{"formula": "InZr6N4", "sg": "Cmcm", "xc": "DFT (LDA)", "net magnetic moment μ [μB/atom]": 0.00}
{"formula": "NpSn3", "sg": "Pm-3m", "xc": "DFT-r2SCAN", "mean atomic volume [Å³ per atom]": 25.7, "lab value": "volume 24.77 Å³/atom (diffraction)"}